{"formula": "rhombohedral TiSrO3", "sg": "R3m, rhombohedral", "xc": "PBEsol", "shear modulus (Hill average) [GPa]": 69.24, "Young's modulus (Hill average) [GPa]": 181.3, "elastic constant C11 [GPa]": 304.1, "elastic constant C12 [GPa]": 107.1, "elastic constant C13 [GPa]": 80.44, "elastic constant C33 [GPa]": 282.3, "experiment": "TiSrO3 (Pm-3m): shear modulus 112.8 GPa (pulse-echo ultrasonics at ambient conditions), Young's modulus 267 GPa"}
{"formula": "monoclinic Al2Ga5P4Sb3", "sg": "Cm, monoclinic", "case": "Ga_P^0 center (site 1 of 4), 42-atom cell, chemical potentials of the pure elements", "xc": "PBEsol", "remark": "doubtful", "defect formation energy [eV]": 1.93}
{"formula": "rhombohedral Nb3N2", "sg": "R-3c, rhombohedral", "case": "H_i^0 center, periodic cell with 40 atoms", "xc": "r²SCAN+rVV10", "density of states within about 0.4 eV of the Fermi level [states/eV per atom]": 0.440}
{"formula": "LiCl2", "sg": "P-1", "case": "(100) surface, 14.0 Å film", "xc": "HSE06", "remark": "doubtful: it includes the strain energy of another functional's geometry", "surface energy [J/m2]": 0.10}
{"formula": "rhombohedral ordered In0.75Ga0.25P0.25Sb0.75", "sg": "R3m, rhombohedral", "case": "(11-20) facet, film 11.1 angstroms in thickness", "xc": "r²SCAN", "ionization energy [eV]": 4.86}
{"formula": "tetragonal La2Sr", "sg": "I4/mmm, tetragonal", "xc": "PBEsol", "calculated band gap [eV]": 0.00}
{"formula": "orthorhombic SnCu2LaSb", "sg": "Cmme, orthorhombic", "case": "Zn_Cu center (5-fold site), sublattice concentration 1/12", "xc": "r²SCAN", "substitution energy [eV]": 0.50}
{"formula": "triclinic AlGaMgSe3Te", "sg": "P1, triclinic", "xc": "PBEsol+D3(BJ)", "remark": "doubtful", "hole mass (harmonic mean over directions) [m_e]": 0.377}
{"formula": "tetragonal Al2BaGe2", "sg": "I4/mmm, tetragonal", "case": "Ga_Ge center, sublattice concentration 1/10", "xc": "optB88-vdW", "remark": "doubtful: it includes the strain energy of another functional's geometry", "substitution energy [eV]": 0.37}
{"formula": "La3Pd4Ge4", "sg": "C2/m", "case": "Si substituting for Ge (5-fold site), 1 in 12", "xc": "PET-MAD-S 1.6 (machine-learned potential)", "substitution energy [eV]": -0.20}
{"formula": "rhombohedral Al3Ga4Sb7", "sg": "R3, rhombohedral", "case": "V_Sb^0 center (next to 2 Al and 2 Ga), 28-atom cell, chemical potentials of the pure elements", "xc": "PBEsol", "defect formation energy [eV]": 3.08}
{"formula": "monoclinic CoGe2", "sg": "C2/m, monoclinic", "case": "(1 0 0) facet, film 14.4 angstroms in thickness", "xc": "r²SCAN+rVV10", "surface energy [J/m2]": 1.37}
{"formula": "Sc2Co3Al", "case": "(10-10) film, about 9 Å thick (on the ordered crystal's own axes)", "xc": "PBEsol", "density of states within about 0.2 eV of the Fermi level [states/eV per atom]": 1.215, "spin polarisation near the Fermi level [%]": -17.48, "largest spin moment on one atom [μB]": 0.939}
{"formula": "trigonal In2Cu2AgNi", "sg": "P3m1, trigonal", "case": "Au_Ag center, sublattice concentration 1/6", "xc": "r²SCAN+SOC", "density of states within about 0.4 eV of the Fermi level [states/eV per atom]": 0.332}
{"formula": "trigonal SnPbK2As2", "sg": "P3m1, trigonal", "case": "(11-20) facet, film 8.4 angstroms in thickness", "xc": "HISS+SOC", "electron affinity [eV]": 2.60}
{"formula": "monoclinic MoSrO4", "sg": "P21/c, monoclinic", "case": "(0 0 1) facet, film 7.0 angstroms in thickness", "xc": "r²SCAN+rVV10", "calculated smallest direct gap [eV]": 4.280}
{"formula": "monoclinic In2Ag8Mg", "sg": "C2/m, monoclinic", "case": "(1 1 0) facet, film 8.1 angstroms in thickness", "xc": "r²SCAN", "density of states within about 0.2 eV of the Fermi level [states/eV per atom]": 0.306}
{"formula": "hexagonal AlHf2", "sg": "P63/mmc, hexagonal", "xc": "PBEsol", "elastic constant C33 [GPa]": 225.8, "elastic constant C44 [GPa]": 65.89, "highest zone-centre vibration of the computed cell [cm⁻¹]": 306.0, "Poisson's ratio (Hill average)": 0.273, "longitudinal speed of sound in a polycrystal [km/s]": 4.303, "transverse speed of sound in a polycrystal [km/s]": 2.406}
{"formula": "orthorhombic ordered Ta0.5Nb0.5Zn3", "sg": "Pmm2, orthorhombic", "xc": "r²SCAN", "density [g/cm³]": 8.943, "mean distance to the nearest neighbour [Å]": 2.702, "mean distance from Ta to its 12 nearest neighbours [Å]": 2.841, "mean distance from Nb to its 12 nearest neighbours [Å]": 2.843}
{"formula": "triclinic Pd13Si2", "sg": "P-1, triclinic", "xc": "PBEsol", "density of states within about 0.4 eV of the Fermi level [states/eV per atom]": 0.865}
{"formula": "UPb2TeO8", "sg": "P21/c", "case": "neutral Te-on-Pb antisite, 24-atom cell", "xc": "B3PW91", "calculated gap between filled and empty levels [eV]": 1.909}
{"formula": "trigonal Sc2YS3", "sg": "P-3m1, trigonal", "case": "(10-10) facet, film 6.4 angstroms in thickness", "xc": "LDA", "calculated band gap [eV]": 0.00}
{"formula": "monoclinic Co3Ru2", "sg": "C2/m, monoclinic", "xc": "HSE06", "density of states within about 0.2 eV of the Fermi level [states/eV per atom]": 0.447, "spin polarisation near the Fermi level [%]": -27.15, "largest spin moment on one atom [μB]": 2.174}
{"formula": "Pd7BiTe2", "sg": "I4/mmm", "xc": "MS-PBEl", "density of states within about 0.2 eV of the Fermi level [states/eV per atom]": 0.485}